Simulation summary

CdAlAsSe in No. 160
functional: HSE06
computed bandgap energy: 0.0 eV

BaGeN2 in Pbca
functional: HSE06
computed bandgap energy: 3.8 eV

AgAsS in No. 62
functional: DD-r²SCANH with spin-orbit coupling
computed bandgap energy: 0.5 eV

Ca$_2$BiMnO$_6$ in No. 14
functional: r2SCAN
computed bandgap energy: 0.0 eV

Hf$_3$SnO$_8$ in No. 2
functional: HSEsol
computed bandgap energy: 5.1 eV

SrAu$_2$SnS$_4$ in No. 20
functional: G0W0 with spin-orbit coupling
computed bandgap energy: 1.6 eV

cinnabar-type HgSe in P3221
functional: HSE06
computed bandgap energy: 1.4 eV
experimental value: HgSe (F-43m): band gap = 0.0 eV (zero-gap material)

BaSi$_2$O$_2$N$_2$ in No. 60
functional: HSE06
computed bandgap energy: 4.5 eV
experimental value: BaSi2O2N2 (phase not stated): band gap = 6.6 eV

Ba$_2$CaWO$_6$ in No. 87
functional: HSE06
computed bandgap energy: 4.3 eV
experimental value: band gap = 3.6 eV (powder, diffuse reflectance)

RbUO$_3$Br in No. 11
functional: HSE06
computed bandgap energy: 3.5 eV

rhombohedral perovskite PrAlO$_3$
functional: HSE06
remark: 4f levels left out
computed bandgap energy: 5.4 eV

BaRu$_2$O$_8$ in No. 12
functional: r2SCAN
computed bandgap energy: 0.0 eV

Mn$_8$Co in No. 139
functional: r2SCAN
computed bandgap energy: 0.0 eV

GeAsSe in No. 52, start: r²SCAN
functional: GW (G₀W₀@r²SCAN)
computed bandgap energy: 2.5 eV

BiPd2SbS2 in P21
functional: r²SCAN+rVV10
computed bandgap energy: 0.0 eV

MgRh$_6$Si$_4$ in No. 187
functional: r2SCAN
computed bandgap energy: 0.0 eV

Pd$_2$Cu$_3$ in No. 123
functional: r2SCAN
computed bandgap energy: 0.0 eV

SrCd$_{15}$Zn$_8$Se$_{16}$S$_8$ in No. 1
functional: HSEsol
computed bandgap energy: 2.0 eV

Pb$_{15}$OsTe$_{24}$ in No. 1
functional: HSE06
computed bandgap energy: 0.7 eV

LuScO2I2 in C2/m
functional: HSE06
computed bandgap energy: 3.5 eV

celestine (SrSO4) in Pnma
functional: HSE06
computed bandgap energy: 8.1 eV

α-NaVO$_3$ in No. 15
functional: HSE06
computed bandgap energy: 5.0 eV
experimental value: band gap = 3.1 eV (powder, 295 K, diffuse reflectance)

Hf$_2$C in No. 166, without spin polarization
functional: r2SCAN
computed bandgap energy: 0.0 eV

Li$_3$RuO$_4$ in No. 13
functional: r2SCAN
computed bandgap energy: 1.5 eV

Tl3AsSe4 in Pnma
functional: HSE06
computed bandgap energy: 1.3 eV

Magnéli phase V$_5$O$_9$
functional: r²SCAN+U
computed bandgap energy: 0.0 eV
experimental value: band gap = 0.2 eV

In$_2$SeS$_2$ in No. 109
functional: HSE06
computed bandgap energy: 2.7 eV

K2ZnGeTe4 in I-42m
functional: HSE06
computed bandgap energy: 1.0 eV

Cs3(SeH)Se in P21/c
functional: HSE06
computed bandgap energy: 2.5 eV

AgZn$_2$GaS$_4$ in No. 82
functional: DD-r²SCANH with spin-orbit coupling
computed bandgap energy: 2.9 eV

Cu3ZrSe3 in P-1
functional: HSE06
computed bandgap energy: 0.7 eV

In$_6$ReO$_{12}$ in No. 148
functional: HSE06
computed bandgap energy: 1.5 eV